Simulation summary

rhombohedral Li3TaSSe3 in R3m
functional: r2SCAN
mean atomic volume: 30.0 Å^3/atom

tetragonal PtS in P42/mmc, under biaxial strain of -0.8% in the (110) plane
functional: PET-OMat-S (machine-learned potential)
mean atomic volume: 19.0 Å^3/atom
experimental value: unstrained PtS (P42/mmc): volume 18.36 Å³/atom (diffraction)

ilmenite-type MgSiO3, +0.75% uniaxial strain parallel to [1-100]
functional: rigid-ion Morse (force field)
mean atomic volume: 9.3 Å^3/atom
experimental value: unstrained MgSiO3 (R-3): volume 8.75 Å³/atom (diffraction)

orthorhombic Sc3InBN5 in Imm2
functional: r2SCAN
mean atomic volume: 11.4 Å^3/atom

tetragonal La2InSn in P4/mmm
functional: SCAN
mean atomic volume: 30.2 Å^3/atom

monoclinic K2Pb2S3 in C2/m
functional: PET-OMAD-S (machine-learned potential)
mean atomic volume: 32.1 Å^3/atom

AuGaSn in F-43m
functional: r2SCAN+rVV10
mean atomic volume: 21.7 Å^3/atom

orthorhombic Ta2TiWSi4 in Pmm2
functional: HSE06
mean atomic volume: 15.2 Å^3/atom